First-principles data

Q: What does r2SCAN+rVV10 give for a (11-20)-oriented surface of GeMoO2 (space group R-3m, no. 166) (8.4 Å thick film)?
A: The specific surface energy is 1.33 J/m2.

Q: What does r²SCAN give for the (100) surface of Mg2Ir2Si (space group P4/mbm) (9.1 Å film)?
A: The work function φ is 3.99 eV.

Task: estimate the HSE06 result for the (111) surface of USn3 (space group Pm-3m) (5.2 Å film) (remark: not the ground state).
Answer: work function φ 4.03 eV

Q: What does PET-MAD-S 1.6 (machine-learned potential) give for Ga_Al (next to 3 Mg and 6 Y) in AlMgY (space group P31m, no. 157) (substituted fraction x = 1/9)?
A: The ΔE_sub is -0.65 eV.

Q: What does r²SCAN give for V_Se (q = 0) (site 3 of 3) in a sheet of GaIn3SSe3 (32-atom supercell, elemental reference states)?
A: The E_form is 2.14 eV.

Q: What does HISS give for a neutral Pt vacancy (site 2 of 7) in Pt7PdGe2Si6 (space group Pm) (32-atom cell)?
A: The mean density of states in a window of roughly ±0.4 eV centred on E_F is 0.189 states/eV per atom.

Task: estimate the optB88-vdW result for a (101)-oriented surface of AlCu4Y5 (space group P4/mmm, no. 123) (10.1 Å thick film) (remark: doubtful: it includes the strain energy of another functional's geometry).
Answer: specific surface energy 1.52 J/m2

Task: estimate the HSE06 result for a (10-11)-oriented surface of AlGa8Ni6 (space group R-3, no. 148) (11.1 Å thick film) (remark: doubtful: it includes the strain energy of another functional's geometry).
Answer: specific surface energy 1.73 J/m2

Task: estimate the LDA result for Al2As3In2N (space group Amm2, no. 38).
Answer: mean density of states in a window of roughly ±0.4 eV centred on E_F 0.186 states/eV per atom

Task: estimate the LDA result for Al_Se (q = 0) in AlAtSe (space group C2/m, no. 12) (36-atom supercell, elemental reference states) (remark: doubtful: it includes the strain energy of another functional's geometry).
Answer: E_form 3.99 eV

Q: What does vdW-DF2 give for P_N (site 1 of 4) in Hf3N2O3 (space group Cm, no. 8) (substituted fraction x = 1/8)?
A: The theoretical maximum gap around the Fermi energy is 2.370 eV and the theoretical E_LUMO − E_HOMO is 2.370 eV.

Q: What does r²SCAN give for the (11-20) surface of BaLaAl2Ge2 (space group P-3m1) (8.6 Å film)?
A: The mean distance to the closest neighbouring atom is 2.805 Å, the film thickness measured between the outermost atomic centers is 7.208 Å and the min. internuclear distance is 2.463 Å.

Task: estimate the BLYP result for Zr_Pt (q = 0) in Cu2In2PdPtZr2 (space group P-4m2, no. 115) (32 atoms per supercell).
Answer: mean density of states in a window of roughly ±0.4 eV centred on E_F 0.557 states/eV per atom

Q: What does r2SCAN+D3(BJ)-ATM give for C_N (next to 2 Hf and 4 Zr) in Hf2N3Zr2 (space group P-1, no. 2) (substituted fraction x = 1/12)?
A: The mean density of states in a window of roughly ±0.4 eV centred on E_F is 0.349 states/eV per atom.

Task: estimate the r²SCAN result for auricupride (AuCu3).
Answer: mean density of states in a window of roughly ±0.4 eV centred on E_F 0.283 states/eV per atom

Q: What does HSE06 give for K_Ca (site 1 of 3) in Ca5P8 (space group C2/m, no. 12) (substituted fraction x = 1/10)?
A: The theoretical maximum gap around the Fermi energy is 1.830 eV and the theoretical E_LUMO − E_HOMO is 0.000 eV.

Task: estimate the r²SCAN result for AsS2Sn6Te3 (space group C2/m, no. 12).
Answer: min. internuclear distance 2.882 Å

Q: What does HSE06 give for γ-CsI3Pb (space group Pnma, no. 62)?
A: The ΔH_f is -1.22 eV/atom.
When it is measured, the formation enthalpy is -538.9 kJ/mol (solution calorimetry in DMSO).

Q: What does HSE06 give for IrScTi (space group P-62m, no. 189)?
A: The theoretical band gap is 0.00 eV.

Task: estimate the r²SCAN result for KGaTe2 (space group I-42d).
Answer: mean atomic volume 36.4 Å3/atom

Q: What does HSE06 give for Ag_Sn in Pb5S5SeSn (space group P3m1, no. 156) (substituted fraction x = 1/4)?
A: The theoretical maximum gap around the Fermi energy is 0.448 eV and the theoretical E_LUMO − E_HOMO is 0.000 eV.

Task: estimate the r²SCAN result for Mg4NiRh (space group P4/mmm, no. 123).
Answer: mean atomic volume 16.7 Å3/atom

Q: What does PBEsol give for the (010) surface of Sr2PtZn (space group Amm2) (4.4 Å film)?
A: The specific surface energy is 0.57 J/m2.

Q: What does r²SCAN give for a (100)-oriented surface of orthorhombic Pt3Si (5.5 Å thick film)?
A: The specific surface energy is 1.78 J/m2.

Task: estimate the PBEsol result for Ni_Co in Al6CoRh2Ru3 (space group Cmmm, no. 65) (substituted fraction x = 1/4) (remark: doubtful: it relaxed to a cell whose proportions differ from the given one's by over 8%).
Answer: mean density of states in a window of roughly ±0.4 eV centred on E_F 0.483 states/eV per atom

Task: estimate the HSE06 result for Mn_Si in chalcopyrite-type P2SiZn (substituted fraction x = 1/10) (remark: doubtful: it includes the strain energy of another functional's geometry).
Answer: ΔE_sub 1.90 eV

Task: estimate the rev-vdW-DF2 result for a two-dimensional (2D) nanosheet of Sb2SiTe4 (space group R-3m, no. 166) (2L).
Answer: theoretical minimum vertical band gap 0.377 eV

Task: estimate the OFR2 result for Al_Zr (q = 0) (site 5 of 5) in AgAl3Zr12 (space group P4/mmm, no. 123) (32-atom supercell, elemental reference states) (remark: doubtful: it includes the strain energy of another functional's geometry).
Answer: E_form 0.03 eV

Task: estimate the r2SCAN+D3(BJ) result for a sheet of HfZrSe3Te (space group C2/m) (1 layer) (remark: doubtful: differences from other cells or methods may come from unequal k-meshes, smearings or other settings).
Answer: energy of cleavage 0.34 J/m2

Q: What does PBEsol give for Al4ScTi2 (space group I4/mmm, no. 139)?
A: The mean density of states in a window of roughly ±0.4 eV centred on E_F is 0.902 states/eV per atom.

Task: estimate the HSE12s result for D022 TaPd3 (space group I4/mmm).
Answer: mean density of states in a window of roughly ±0.4 eV centred on E_F 0.288 states/eV per atom

Task: estimate the PBEsol result for Ru_Bi in BiLa2O2 (space group I4/mmm, no. 139) (substituted fraction x = 1/5) (remark: doubtful).
Answer: ΔE_sub 4.84 eV